Calculations on an ordered ZnSe₀.₅Te₀.₅(110) slab (I4̄2d) (10.4 Å thick layer) with r2SCAN meta-GGA yield an E_vac − E_VBM of 5.7 eV.
Calculations on a Ni₃C(112̄0) slab (P6₃22) (9.0 Å thick layer) with PET-OMat-S (machine-learned potential) yield a surface energy of 2.3 J/m2.
Calculations on ordered Cd₀.₄Zn₀.₆Se₀.₃S₀.₁Te₀.₆ (Cm) with Stillinger-Weber (force field) yield a B_0 of 56 GPa.
Calculations on a cobalt-on-palladium substitution (Co_Pd) (next to 2 Al, 7 Pd and 4 Sc) in AlPd₅Sc₂ (Pbam) (on 1 of 20 sublattice sites) with DFT (PBEsol) yield a D(E) averaged from about 0.4 eV below to about 0.4 eV above E_F of 0.510 states/eV per atom.
With r²SCAN+SOC, we obtain for the (100) surface of Ta2NbMo5 (I4/mmm) (11.2 Å film) (remark: doubtful: it includes the strain energy of another functional's geometry) a surface energy of 2.9 J/m2.
With optB86b-vdW, we obtain for a bismuth-on-arsenic substitution (Bi_As) in Cu₃AsSe₄ (I4̄2m) (on 1 of 4 sublattice sites) a D(E) averaged from about 0.4 eV below to about 0.4 eV above E_F of 0.453 states/eV per atom.
Calculations on a neutral molybdenum-on-tantalum antisite (Mo_Ta) in Mo₄TaSi₃ (C2/c) (32-atom simulation cell, with respect to the elemental phases) with BEEF-vdW (remark: doubtful: it includes the strain energy of another functional's geometry) yield a formation enthalpy of -0.2 eV.
Calculations on TiV5CrMo (Immm) with HISS yield a mean atomic volume of 13 A^3/atom.
Calculations on a nickel-on-calcium substitution (Ni_Ca) in cubic pyrochlore Ta₂Ca₂O₇ (on 1 of 8 sublattice sites) with DFT (PBEsol) yield a unit-cell edge length a of 10.38 Å, a mean dopant–neighbour distance over the 2 closest atoms of 1.855 Å and a relative change in volume per atom of -0.709 %.
With DFT (PBEsol), we obtain for a ZnNa₂SiSe₄(100) slab (I4̄) (6.7 Å thick layer) a CBM depth below vacuum of 3.4 eV.
With r2SCAN meta-GGA, we obtain for a Pt₇Rh₂(101̄0) slab (P3̄1m) (16.5 Å thick layer) a WF of 5.1 eV.
When undoped VScO4 (I41/amd) is measured, the optical gap is 3.49 eV (77 K, lowest band of the luminescence excitation spectrum). With evGW0@r²SCAN, we obtain for an antimony-on-scandium substitution (Sb_Sc) in scheelite-type VScO₄ (on 1 of 4 sublattice sites) a calculated maximum gap around the Fermi energy of 3.363 eV and a calculated energy of the lowest unoccupied state relative to the highest occupied state of 3.363 eV.
With r2SCAN meta-GGA, we obtain for a slab cut parallel to the (110) plane of ordered LaAs₀.₅Sb₀.₅ (~9 Å slab cut parallel to {100} of the cubic parent structure, with Lu occupying the outermost La sites) a WF of 4.4 eV.
With DFT (PBEsol), we obtain for a neutral scandium vacancy defect (Vac_Sc) in Al₂ScLa (Fm3̄m) (supercell of 32 atoms) a D(E) averaged from about 0.4 eV below to about 0.4 eV above E_F of 0.554 states/eV per atom.
Calculations on an AlCuCr(110) slab (P4/nmm) (8.3 Å thick layer) with r2SCAN meta-GGA yield a WF of 4.9 eV.
With DFT (PBEsol), we obtain for a hafnium-on-titanium substitution (Hf_Ti) (11-fold site) in MnTiGe (Ima2) (on 1 of 12 sublattice sites) a unit-cell edge length a of 7.187 Å, a cell length b of 10.92 Å, a c-axis lattice parameter of 6.351 Å, a mean dopant–neighbour distance over the 11 closest atoms of 2.744 Å and a relative change in volume per atom of 1.023 %.
With r²SCAN+SOC, we obtain for Si substituting for O (site 1 of 3) in Ta2O5 (Pmmn) (10% Si) (remark: doubtful: the moment doesn't fit the electron count, so bands are partly filled on this k-mesh) a calculated energy of the lowest unoccupied state relative to the highest occupied state of 0.000 eV.
Calculations on ordered In₀.₇₅Ga₀.₂₅Se₀.₅S₀.₅ (Pm) with HSE06@PBE yield a calculated E_g^dir of 1.361 eV.
Calculations on a Ni₂Co₇Ir(100) slab (C2/m) (12.5 Å thick layer) with DFT (PBEsol) yield a D(E) averaged from about 0.2 eV below to about 0.2 eV above E_F of 1.294 states/eV per atom, a spin polarization ratio near the Fermi energy of -57.64 % and a maximum site-projected spin moment of 1.904 μ_B.
With DFT (PBEsol), we obtain for an arsenic-on-tin substitution (As_Sn) in rutile SnO₂ (P4₂/mnm) (on 1 of 8 sublattice sites) a substitutional energy of 2.5 eV.
Calculations on a phosphorus-on-boron substitution (P_B) in Mg₃BN₃ (P4/mmm) (on 1 of 8 sublattice sites) with DFT-LDA (remark: doubtful: it includes the strain energy of another functional's geometry) yield a substitutional energy of 1.8 eV.
Calculations on Ga substituting for B in LaRu2In2B (P4/mmm) (1 in 4) with r2SCAN meta-GGA yield a substitutional energy of -0.1 eV.
With BEEF-vdW, we obtain for the (10-10) surface of Mg4AuZn3 (R-3m) (6.6 Å film) (remark: doubtful: it includes the strain energy of another functional's geometry) a surface energy of 0.9 J/m2.
With DFT (PBEsol), we obtain for Al₅Ni₂TaTi₂ (P4/mbm) a formation enthalpy of -0.4 eV atom⁻¹.